{"compound": "rhombohedral BiIn3S2Te4", "space_group": "R3m, no. 160", "method": "HSE06+D3(BJ)", "E_form [eV/atom]": -0.38}
{"compound": "B2 RhAl", "space_group": "Pm-3m", "measured": "formation enthalpy -212.7 kJ/mol (powder, direct synthesis calorimetry)", "method": "OFR2", "E_form [eV/atom]": -1.08}
{"compound": "Bi2Te2Se", "space_group": "Immm", "measured": "Bi2Te2Se (R-3m): formation enthalpy -101.6 kJ/mol (powder, 298 K, EMF of concentration cells)", "method": "r2SCAN+D4", "E_form [eV/atom]": -0.24}
{"compound": "hexagonal Pd5Ru", "space_group": "P-62m, no. 189", "method": "r²SCAN", "remark": "doubtful: two programs disagree under PBEsol", "E_form [eV/atom]": 0.16}
{"compound": "HgZnS2", "space_group": "Pna21", "method": "PET-MAD-S 1.6 (machine-learned potential)", "E_form [eV/atom]": -0.62}
{"compound": "monoclinic LaS2Te2Tl2Y", "space_group": "P2/m, no. 10", "method": "r2SCAN+SOC", "E_form [eV/atom]": -1.41}
{"compound": "hexagonal CPTi2", "space_group": "P63/mmc, no. 194", "method": "HSE", "E_form [eV/atom]": -1.16}
{"compound": "tetragonal Ir2MgMo", "space_group": "P4/mmm, no. 123", "method": "BLYP", "E_form [eV/atom]": -0.44}